Zn5SSe4 in R3m, +2.4% biaxial strain in the (11-20) plane by GGA-PBEsol => unit-cell edge length c 49.48 Å, density 5.008 g/cm³, mean NN distance 2.419 Å, distance from sulfur to the closest atom in its first coordination shell 2.353 Å, maximum first-shell bond length around sulfur 2.423 Å, out-of-plane strain ε⊥ for the (11-20) orientation -1.673 %
Rb₄Pt₂S₂TeSe in Cm by PET-OMAD-S (machine-learned potential) => lowest optical phonon frequency at Γ (imaginary shown as negative) 45.97 cm⁻¹
Li3Au3H4F2 in Cm by RPA@r²SCAN (remark: doubtful: the cell and its end members may not have kept one structure) => mixing enthalpy with respect to R-3m LiAuH₂ and R-3m LiAuF₂ -61.50 meV atom⁻¹
TiMoAl in P6₃/mmc by GGA-PBEsol => lowest optical phonon frequency at Γ (imaginary shown as negative) -31.78 cm⁻¹
GaGeO3 in P-31m by HSE => computed minimum vertical band gap 4.052 eV
LiHg₂BSe₄ in I-4, -1.5% equibiaxial strain in (001) by r²SCAN+D3(BJ)-ATM (remark: doubtful) => mean high-frequency relative permittivity 8.299, mean long-wavelength refractive index 2.881
Sr₂NiI₆ in C2/m by HSE => computed E_gap 1.72 eV
Al₂NP in Pmc2₁, -4.5% axial strain along [010] at fixed cross-section by B3LYP => computed E_gap 2.24 eV
HfTiTe4 in P2/m by optB88-vdW => computed E_gap 0.00 eV
Cu2InAlO4 in C2/m by EV93 (remark: doubtful) => directionally averaged hole effective mass (harmonic mean) 3.277 m₀
In₃Al₂As₃Sb₂ in R3m by r²SCAN => lowest optical phonon frequency at Γ (imaginary shown as negative) 29.98 cm⁻¹
wurtzite ZnO in P63mc, -2.25% biaxial strain in the (10-10) plane by PET-MAD-S 1.6 (machine-learned potential) => volume 11.6 Å³ per atom [experiment: unstrained ZnO (P63mc): volume 11.90 Å³/atom (298 K, diffraction)]
PdRuF₆ in R-3, under biaxial strain of +1% in the (0001) plane, other dimensions fixed by GGA-PBEsol (remark: doubtful: a reported test of magnetic order or of stability may not show what is said of it) => largest on-site spin moment 1.065 μB
Ca₂IrB in R3m by SevenNet-l3i5 (machine-learned potential) (remark: without LO-TO splitting) => ω_max(Γ) 499 cm⁻¹
barium thioaluminate in I422 by GGA-PBEsol => E_f -1.51 eV per atom
InGa₂P₂As in I-4m2, at 1.5 gigapascals by GFN1-xTB (tight binding) => volume 23.2 Å³ per atom
MgNiPtZn in F-43m, using the MgIrPtZn cell parameters by LDA (remark: doubtful) => mean Fermi velocity ⟨vF⟩ 5.490 10⁵ m/s
ZrV₂C₂ in R-3m by optB88-vdW => volume 11.9 Å³ per atom
BaSrPdAl in R3m by r²SCAN+SOC => computed E_gap 0.00 eV
niobium disilicide in Cmcm by GGA-PBEsol (remark: without LO-TO splitting) => ω_max(Γ) 444 cm⁻¹
Pb₄GeSe₂Te₃ in R3m by GGA-PBEsol => lowest optical phonon frequency at Γ (imaginary shown as negative) 31.67 cm⁻¹, Tr(κL)/3 at 300 K 1.014 W/(m K), phonon thermal conductivity along the c-axis at 300 K 1.056 W/(m K), isotropic average of the lattice thermal conductivity tensor at 300 K in the absence of isotopic disorder 1.016 W/(m K)
CsRbK2Cd4As4 in C2/m, +2.4% uniaxial strain along [001], other dimensions held by MACE-MPA-0 (machine-learned potential) => lowest optical phonon frequency at Γ (imaginary shown as negative) 34.32 cm⁻¹
In5P4Sb in R3m by optB86b-vdW => E_f -0.13 eV per atom
CsKLi4LaAcAs4 in Cm by GGA-PBEsol => E_f -0.89 eV per atom
Mo₃SSe₄Te in Cm, -1.2% equibiaxial strain in (100) by r²SCAN+D3(BJ) => lattice parameter along the a axis 13.33 Å, b-axis length 3.280 Å, unit-cell edge length c 10.01 Å, density 6.812 g/cm³, mean NN distance 2.500 Å, distance from selenium to the closest atom in its first coordination shell 2.515 Å
SiSn in P63mc by GGA-PBEsol (remark: without LO-TO splitting) => ω_max(Γ) 347 cm⁻¹
manganese(II) oxide in Cmc2₁ by PBEsol+DMFT => largest screened d-shell local moment in the paramagnetic phase 4.772 μB, largest instantaneous d-shell magnetic moment 4.795 μB
TaWS₃Te in P3m1 by TASK => average DOS within approximately ±0.2 eV of the Fermi level 0.398 states/eV per atom
CsNaLi₄AsP in Pmm2 by HSE => volume 23.2 Å³ per atom
SrGaB₂O₆ in R-3 by r²SCAN => lattice parameter along the a axis 4.856 Å, unit-cell edge length c 16.64 Å, density 4.032 g/cm³, mean NN distance 1.545 Å, distance from gallium to the closest atom in its first coordination shell 1.973 Å, maximum first-shell bond length around gallium 1.973 Å
NiIn₂ in P4/mmm by GGA-PBEsol => bulk modulus B0 93 GPa
Ag₅InGe in P4/mmm by HSE (remark: doubtful: it includes the strain energy of another functional's geometry) => E_f 0.06 eV per atom